- tetragonal Hg$_3$WN$_4$ (I$\bar{4}$2m, #121): r2SCAN meta-GGA average volume per atom 16.2 A^3/atom
- tetragonal Ca$_4$AuCu (I422, #97), under biaxial strain of +1% in the (001) plane: GGA-PBEsol average volume per atom 28.2 A^3/atom
- orthorhombic BeZnTe$_2$ (Pmc2$_1$, #26): optB88-vdW average volume per atom 25.9 A^3/atom
- cubic In$_4$LaY (F$\bar{4}$3m, #216): WC average volume per atom 25.6 A^3/atom
- hexagonal molybdenum dinitride (P6$_3$/mmc, #194), uniaxial [11$\bar{2}$0] strain of +2.4%: GGA-PBEsol average volume per atom 9.4 A^3/atom
- trigonal In$_2$NP (P3m1, #156), under biaxial strain of +0.75% in the (0001) plane: HSE06 hybrid DFT average volume per atom 20.4 A^3/atom
- tetragonal MnCrAl (P4/nmm, #129): HSE06 hybrid DFT average volume per atom 11.7 A^3/atom
- AgIn5 (P-62m): PBEsol+D3(BJ) average volume per atom 22.6 A^3/atom
- B20 cobalt monosilicide (P2$_1$3, #198), uniaxial [110] strain of -1.2%: r2SCAN meta-GGA average volume per atom 10.5 A^3/atom
- delta-AuSn, uniaxial [0001] strain of +1%: HSE06 hybrid DFT average volume per atom 23.1 A^3/atom [measured: unstrained AuSn (P63/mmc): volume 22.35 Å³/atom (diffraction)]
- tetragonal ordered ZrSiTe$_{0.5}$Se$_{0.5}$ (P4mm, #99), under biaxial strain of +2% in the (110) plane: mBEEF (remark: doubtful: it relaxed to a cell whose proportions differ from the given one's by over 8%) average volume per atom 23.6 A^3/atom
- ZnTa2O6 (P42/mnm): MACE-MPA-0 (machine-learned potential) average volume per atom 11.9 A^3/atom [measured: ZnTa2O6 (Pbcn): volume 11.32 Å³/atom (diffraction)]
- rhombohedral Ca$_2$Pd$_3$Ag (R$\bar{3}$m, #166): DFT-LDA average volume per atom 18.3 A^3/atom
- tetragonal Cs$_2$SbO$_3$F (I4mm, #107): GGA-PBEsol average volume per atom 18.2 A^3/atom
- LiSrAs (P63/mmc): DFT-LDA average volume per atom 22.1 A^3/atom [measured: LiSrAs (Pnma): volume 23.13 Å³/atom (295 K, diffraction)]
- rhombohedral MgSrF$_2$ (R$\bar{3}$m, #166): DFT-LDA average volume per atom 17.8 A^3/atom
- hexagonal SrPdCu$_4$ (P$\bar{6}$m2, #187): optB86b-vdW average volume per atom 16.3 A^3/atom
- hexagonal LaCuTe (P$\bar{6}$m2, #187): rev-vdW-DF2 average volume per atom 25.0 A^3/atom
- orthorhombic B$_4$PAsSb$_2$ (Pmm2, #25), P = 4 GPa: r2SCAN meta-GGA average volume per atom 14.8 A^3/atom
- monoclinic Cs$_2$RbAuC$_4$N$_4$ (Cc, #9): HISS+SOC average volume per atom 24.8 A^3/atom
- cubic TiCuAl$_2$ (Fm$\bar{3}$m, #225): PET-OMat-S (machine-learned potential) average volume per atom 14.8 A^3/atom
- orthorhombic SrPdFeGe$_2$ (F222, #22): HSE06 hybrid DFT (remark: doubtful: the cell isn't fully relaxed) average volume per atom 19.8 A^3/atom
- rhombohedral magnesium germanium nitride (R$\bar{3}$m, #166): DFT-LDA average volume per atom 9.3 A^3/atom
- cubic Be$_4$SeO$_7$ (F$\bar{4}$3m, #216): PET-OMat-S+D3(BJ) (machine-learned potential) average volume per atom 8.6 A^3/atom
- hexagonal SrCuGe (P6$_3$/mmc, #194): r2SCAN meta-GGA average volume per atom 23.4 A^3/atom
- orthorhombic CaAuP (Cmcm, #63): BEEF-vdW average volume per atom 21.7 A^3/atom [measured: CaAuP (P63/mmc): volume 20.47 Å³/atom (diffraction)]
- Ge3Si (P3m1): GFN1-xTB (tight binding) average volume per atom 23.7 A^3/atom
- tetragonal MgSc$_2$Sn (P4/mmm, #123): SG4 average volume per atom 21.7 A^3/atom
- Sr2ScRuO6 (Fm-3m): rSCAN (remark: not the ground state) average volume per atom 12.7 A^3/atom
- tetragonal Zr$_2$N$_2$O (I4/mmm, #139): PET-OMAD-S (machine-learned potential) average volume per atom 17.5 A^3/atom
- orthorhombic Hf$_6$Nb$_2$VIn$_3$ (Cmmm, #65): GGA-PBEsol average volume per atom 19.9 A^3/atom
- trigonal Lu$_2$SSeH$_2$ (P$\bar{3}$m1, #164): SCAN average volume per atom 14.6 A^3/atom